Benchmark for ThCr2Si2-type Co2TlS2

Lattice constant a
- experiment: 3.741 Å (diffraction)
- calculated, DFT-PBE: 3.729 Å